Band gap, by material and method

CaIrSi3 (I4mm)
- experiment: 0 eV (a metal, no gap)
- calculated, GGA-PBEsol: 0.00 eV
- calculated, vdW-DF-cx: 0.00 eV
- calculated, HSE12s: 0.00 eV
- calculated, LAK: 0.00 eV
- calculated, GGA-PBE: 0.00 eV
- calculated, LDA (VWN): 0.00 eV
- calculated, DFT-LDA: 0.00 eV
- calculated, r2SCAN meta-GGA: 0.00 eV

GdNbO4 (C2/c)
- experiment: 4.93 eV (optical gap, from a fit that allows for excitons, at an unstated temperature, by diffuse reflectance, on a powder)
- calculated, r2SCAN meta-GGA: 4.14 eV
- calculated, DFT-LDA: 3.15 eV
- calculated, HISS: 5.92 eV
- calculated, mBEEF: 3.92 eV
- calculated, r²SCAN+rVV10: 4.11 eV
- calculated, HSE06 hybrid DFT: 5.25 eV
- calculated, PBEsol+U: 3.49 eV
- calculated, GGA-PBEsol: 3.30 eV

Sr2Ta2O7 (Cmcm)
- experiment: 4.6 eV
- experiment: 4.5 eV
- experiment: 4.55 eV (powder)
- calculated, GLLB-SC: 5.21 eV
- calculated, r2SCAN meta-GGA: 3.48 eV
- calculated, SCAN: 3.38 eV
- calculated, r²SCAN+SOC: 3.44 eV
- calculated, HSE06 hybrid DFT: 4.46 eV
- calculated, GGA-PBEsol: 2.87 eV
- calculated, r²SCANh: 4.32 eV
- calculated, GW (G₀W₀@PBEsol): 4.66 eV

AuZn3 (Pm-3n)
- experiment: 0 eV (primitive cubic, a metal, no gap)
- calculated, r2SCAN meta-GGA: 0.00 eV

Pd3P2S8 (P-3m1)
- experiment: 2.0 eV (optical gap, roughly, at 300 K, from a Tauc plot of transmittance, on an exfoliated single crystal)
- experiment: 2.2 eV
- experiment: 2.12 eV
- calculated, PBE0: 3.44 eV
- calculated, GW (G₀W₀@r²SCAN): 2.64 eV
- calculated, HSE06 hybrid DFT: 2.60 eV
- calculated, BEEF-vdW: 1.55 eV
- calculated, r2SCAN meta-GGA: 1.71 eV
- calculated, GGA-PBE: 1.61 eV
- calculated, DFT-LDA: 1.34 eV
- calculated, GGA-PBEsol: 1.43 eV

ThPt2 (I4/mmm)
- experiment: 0 eV (metallic, no gap)
- calculated, r²SCAN+D4: 0.00 eV
- calculated, HSE06 hybrid DFT: 0.00 eV
- calculated, r2SCAN meta-GGA: 0.00 eV
- calculated, DFT-LDA: 0.00 eV
- calculated, SOGGA: 0.00 eV
- calculated, r²SCAN+rVV10: 0.00 eV
- calculated, GGA-PBEsol: 0.00 eV
- calculated, HLE17: 0.00 eV

CeRuSi (P4/nmm)
- experiment: 0 eV (a metal, no gap)
- calculated, GGA-PBE: 0.00 eV
- calculated, GGA-PBEsol: 0.00 eV
- calculated, r2SCAN meta-GGA: 0.00 eV

LuMnO3 (P63cm)
- experiment: 1.1 eV (single crystal, onset of optical conductivity)
- calculated, revPBE+D3: 0.62 eV
- calculated, GGA-PBEsol: 0.55 eV
- calculated, r2SCAN meta-GGA: 1.00 eV
- calculated, GGA-PBE: 0.59 eV
- calculated, PBE0: 3.44 eV
- calculated, HSE06 hybrid DFT: 2.64 eV
- calculated, DFT-LDA: 0.52 eV
- calculated, vdW-DF2: 0.65 eV

CdI2-type MgBr2
- experiment: 8.2 eV
- calculated, GW (G₀W₀@PBE): 6.44 eV
- calculated, r2SCAN meta-GGA: 5.09 eV
- calculated, GGA-PBEsol: 4.24 eV
- calculated, GGA-PBE: 4.38 eV
- calculated, PBE0@PBE: 6.30 eV
- calculated, LDA (VWN): 4.03 eV
- calculated, HSE06 hybrid DFT: 5.58 eV
- calculated, PBEsol+D3: 4.42 eV

CaCu5-type ThIr5
- experiment: 0 eV (D2_d, a metal, no gap)
- calculated, GGA-PBE: 0.00 eV
- calculated, r²SCAN+rVV10: 0.00 eV
- calculated, optB86b-vdW: 0.00 eV
- calculated, WC: 0.00 eV
- calculated, r2SCAN meta-GGA: 0.00 eV
- calculated, DFT-LDA: 0.00 eV
- calculated, GGA-PBEsol: 0.00 eV
- calculated, r²SCAN+SOC: 0.00 eV

RbC8 (Fddd)
- experiment: 0 eV (a metal, no gap)
- calculated, PBE+D3: 0.00 eV
- calculated, PBE+D3(BJ): 0.00 eV
- calculated, LAK: 0.00 eV
- calculated, GGA-PBE: 0.00 eV
- calculated, r2SCAN meta-GGA: 0.00 eV
- calculated, revPBE: 0.00 eV
- calculated, revPBE+D3(BJ): 0.00 eV
- calculated, DFT-LDA: 0.00 eV

Nb5Ga3 (I4/mcm)
- experiment: 0 eV (tetragonal, a metal, no gap)
- calculated, r²SCAN+SOC: 0.00 eV
- calculated, revTPSS: 0.00 eV
- calculated, HSE06 hybrid DFT: 0.00 eV
- calculated, BEEF-vdW: 0.00 eV
- calculated, GGA-PBEsol: 0.00 eV
- calculated, r2SCAN meta-GGA: 0.00 eV

GdFeO3 (Pnma)
- experiment: 2.18 eV (powder, UV-vis diffuse reflectance)
- calculated, GGA-PBEsol: 0.40 eV
- calculated, r2SCAN meta-GGA: 1.67 eV
- calculated, r²SCAN+D4: 1.66 eV
- calculated, HSEsol: 3.53 eV
- calculated, RPBE: 0.78 eV
- calculated, GGA-PBE: 0.61 eV
- calculated, PBE0: 4.40 eV
- calculated, DFT-LDA: 0.00 eV

γ-TaON
- experiment: 2.03 eV (powder, optical)
- calculated, GGA-PBEsol: 2.19 eV
- calculated, GW (G₀W₀@r²SCAN): 3.50 eV
- calculated, HISS+SOC: 4.02 eV
- calculated, r2SCAN meta-GGA: 2.63 eV
- calculated, AK13: 2.69 eV
- calculated, M06-HF: 8.90 eV
- calculated, HSE06 hybrid DFT: 3.40 eV
- calculated, GGA-PBE: 2.26 eV

ScPdSi (Pnma)
- experiment: 0 eV (a metal, no gap)
- calculated, DFT-LDA: 0.00 eV
- calculated, MS0: 0.00 eV
- calculated, GGA-PBEsol: 0.00 eV
- calculated, MS1: 0.00 eV
- calculated, r²SCAN+SOC: 0.00 eV
- calculated, r2SCAN meta-GGA: 0.00 eV
- calculated, HSE06 hybrid DFT: 0.00 eV
- calculated, r²SCAN+rVV10: 0.00 eV

A15 Nb3Au
- experiment: 0 eV (A15, a metal, no gap)
- calculated, vdW-DF-C09: 0.00 eV
- calculated, DFT-LDA: 0.00 eV
- calculated, optPBE-vdW: 0.00 eV
- calculated, GGA-PBEsol: 0.00 eV
- calculated, PBEsol+SOC: 0.00 eV
- calculated, GGA-PBE: 0.00 eV
- calculated, r2SCAN meta-GGA: 0.00 eV
- calculated, r²SCAN-L: 0.00 eV